DFT results

According to revPBE, alpha-Sr2CrO4 [I4/mmm] has a density of states within about 0.2 eV of the Fermi level of 0.396 states/eV per atom, a spin polarisation near the Fermi level of 99.54 % and a largest spin moment on one atom of 1.817 μB.
According to PBEsol, HfZrSiGe [Pm] (-1% biaxial strain in the (001) plane) has a density of states within about 0.2 eV of the Fermi level of 0.296 states/eV per atom, an energy relative to the unstrained cell of 2.874 meV/atom and a mean in-plane stress, positive in tension of -2.544 GPa.
According to r2SCAN, B2NSb [R3m] has a density of states within about 0.2 eV of the Fermi level of 0.168 states/eV per atom and a mean Fermi velocity of 4.193 10⁵ m/s.
At the PBE+D3(BJ) level, gold dioxide (AuO2) [Cmcm] (-0.8% uniaxial strain along [100]) shows a density of states within about 0.2 eV of the Fermi level of 0.772 states/eV per atom, an energy relative to the unstrained cell of 0.834 meV/atom and a uniaxial stress, positive in tension of -2.499 GPa.
At the PBE level, FeCoB2 [P2_1/m] (-0.8% biaxial strain in the (001) plane) shows a density of states within about 0.2 eV of the Fermi level of 0.647 states/eV per atom, a spin polarisation near the Fermi level of -65.34 %, a largest spin moment on one atom of 1.101 μB, an energy relative to the unstrained cell of 1.384 meV/atom and a mean in-plane stress, positive in tension of -3.614 GPa.
According to LAK, W6RhPt [P4/mmm] (-1% biaxial strain in the (001) plane) has a density of states within about 0.2 eV of the Fermi level of 0.767 states/eV per atom.
At the optB88-vdW level, Fe4STe3 [Pmm2] (-1% biaxial strain in the (100) plane) shows a density of states within about 0.2 eV of the Fermi level of 0.731 states/eV per atom, a spin polarisation near the Fermi level of -14.47 % and a largest spin moment on one atom of 1.965 μB.
According to r2SCAN+D3(BJ), In3NPAs [P3m1] (+4.5% biaxial strain in the (0001) plane, other dimensions held) has a density of states within about 0.2 eV of the Fermi level of 0.088 states/eV per atom.
According to BLYP, RhCuAl2 [P4mm] (+2% biaxial strain in the (001) plane, other dimensions held) has a density of states within about 0.2 eV of the Fermi level of 0.468 states/eV per atom, a mean Fermi velocity of 5.065 10⁵ m/s, an energy relative to the unstrained cell of 8.123 meV/atom and a mean in-plane stress, positive in tension of 4.235 GPa.
According to PBEsol, LaFeAl2O6 [Fm-3m] (remark: not the ground state; doubtful) has a density of states within about 0.2 eV of the Fermi level of 0.293 states/eV per atom and a spin polarisation near the Fermi level of -61.85 %.
At the PBE level, FePtSb [P-62m] (at 4 GPa) shows a density of states within about 0.2 eV of the Fermi level of 1.097 states/eV per atom, a spin polarisation near the Fermi level of -53.77 % and a largest spin moment on one atom of 2.521 μB.
At the PBEsol level, AgAuSSe [R3m] shows a density of states within about 0.2 eV of the Fermi level of 0.823 states/eV per atom and a mean Fermi velocity of 4.617 10⁵ m/s.
At the r2SCAN level, TaVS5 [I4mm] shows a density of states within about 0.2 eV of the Fermi level of 0.553 states/eV per atom.
According to PBEsol, anti-NiAs-type niobium nitride has a density of states within about 0.2 eV of the Fermi level of 0.208 states/eV per atom, a mean Fermi velocity of 4.581 10⁵ m/s, a Drude plasma energy (mean over directions) of 3.388 eV, a Drude plasma energy (in the basal plane) of 3.180 eV, a Drude plasma energy (along c) of 3.768 eV and a resistivity times mean free path, ρλ (mean over directions) of 21.18 10⁻¹⁶ Ω m². As measured, NbN (Fm-3m) has a plasma energy of 10.6 eV (film, ellipsometry) and a plasma energy of 7.17 eV (film, 295 K, Drude-Lorentz fit to published optical spectra).
At the PBE level, PtAg2H2 [Immm] (+1.5% uniaxial strain along [010]) shows a density of states within about 0.2 eV of the Fermi level of 0.140 states/eV per atom.
At the rSCAN level, HfZrN2 [P-6m2] (-2% biaxial strain in the (0001) plane) shows a density of states within about 0.2 eV of the Fermi level of 0.271 states/eV per atom.
At the PBE level, Cu3Zn2 [R-3m] (+3% biaxial strain in the (0001) plane) (remark: doubtful) shows a density of states within about 0.2 eV of the Fermi level of 0.357 states/eV per atom.
At the PBE level, TaSi2C3 [P3m1] shows a density of states within about 0.2 eV of the Fermi level of 0.330 states/eV per atom.
According to r2SCAN, RuMo [P-6m2] (on the lattice of RuIr) has a density of states within about 0.2 eV of the Fermi level of 0.836 states/eV per atom and a mean Fermi velocity of 5.427 10⁵ m/s.
At the AM05 level, V4CN3 [Pm-3m] shows a density of states within about 0.2 eV of the Fermi level of 0.780 states/eV per atom.
At the vdW-DF-C09 level, YNi2B2C [I4/mmm] shows a density of states within about 0.2 eV of the Fermi level of 0.480 states/eV per atom.
According to PBEsol, SrHfP2 [R-3m] (at 2 GPa) has a density of states within about 0.2 eV of the Fermi level of 0.157 states/eV per atom and a mean Fermi velocity of 6.144 10⁵ m/s.
At the LDA level, CoPdSi2 [P2_1] (-2.4% uniaxial strain along [100]) shows a density of states within about 0.2 eV of the Fermi level of 0.406 states/eV per atom, an energy relative to the unstrained cell of 3.823 meV/atom and a uniaxial stress, positive in tension of -4.387 GPa.
At the LDA level, CoPtNi6 [Pmm2] shows a density of states within about 0.2 eV of the Fermi level of 1.544 states/eV per atom, a spin polarisation near the Fermi level of -73.35 % and a largest spin moment on one atom of 1.785 μB.